DFT results

- Pb2VO3F3 in Cm: DFT-HSE06 theoretical Eg^dir 4.16 eV
- BaZr(BO3)2 in C2/c: DFT-HSE06 theoretical Eg^dir 5.30 eV
- BaZn(CO₃)₂ in R3̄c: DFT-PBE theoretical Eg^dir 3.95 eV
- NaRhO₂ in Fd3̄m: DFT-HSE06 theoretical Eg^dir 3.33 eV [measured: NaRhO2 (R-3m): band gap 1.8 eV (298 K, UV-vis diffuse reflectance)]
- As8P8Te4 in P-1, no spin: DFT-r2SCAN theoretical Eg^dir 1.20 eV
- CsCuF4 in P-62m: DFT-HSE06 theoretical Eg^dir 3.54 eV, density 4.40 g/cm^3
- rubidium hexafluorozirconate in P3̄m1: PBE0 theoretical Eg^dir 10.00 eV, density 3.84 g/cm^3, energy relative to competing phases -8 meV per atom
- MgV2F6 in P21: r2SCAN+U theoretical Eg^dir 2.75 eV
- C3H2N2S in P1: r2SCAN+D4 theoretical Eg^dir 3.13 eV
- CuGaSeS in I2₁2₁2₁: DFT-HSE06 theoretical Eg^dir 1.76 eV, density 4.95 g/cm^3, energy relative to competing phases 9 meV per atom [measured: CuGaSeS (I-42d): band gap 2.08 eV (experimental value quoted from Samanta)]
- Ba₅SrO₂(CO₄)₂ in C2: DFT-r2SCAN theoretical Eg^dir 4.44 eV
- Ru₂VSb in Fm3̄m: DFT-r2SCAN theoretical Eg^dir 0.22 eV
- Ra₄BaS₅ in P6₃/mmc: DFT-HSE06 theoretical Eg^dir 3.22 eV
- ZnHfN₂ in P3m1: DFT-HSE06 theoretical Eg^dir 3.69 eV, theoretical band gap including spin-orbit coupling 3.31 eV, density 9.32 g/cm^3, energy relative to competing phases -45 meV per atom
- AlSiP₃ in Pnma: DFT-HSE06 theoretical Eg^dir 1.29 eV
- NaMgAs in Pnma: HSEsol theoretical Eg^dir 1.81 eV, density 3.18 g/cm^3, energy relative to competing phases -96 meV per atom
- La₂Al₃Br₁₅ in R32: DFT-HSE06 theoretical Eg^dir 4.99 eV
- Cd3Mn2Te5 in I-4m2: DFT-HSE06 theoretical Eg^dir 2.27 eV
- Li₂Hf₃O₇ in P1̄: DFT-HSE06 theoretical Eg^dir 6.33 eV, theoretical band gap including spin-orbit coupling 6.30 eV, density 7.13 g/cm^3, energy relative to competing phases 75 meV per atom
- YbBrF in P4/nmm: DFT-r2SCAN theoretical Eg^dir 0.83 eV
- YBi₂O₄Br in P4/mmm: DFT-HSE06 theoretical Eg^dir 2.82 eV
- Be₂B₂O₃ in I4₁/amd: DFT-HSE06 theoretical Eg^dir 0.58 eV
- LaYSnI2 in P2/m: DFT-HSE06 theoretical Eg^dir 0.39 eV
- MgTi2NbN5 in Cm: DFT-HSE06 theoretical Eg^dir 2.61 eV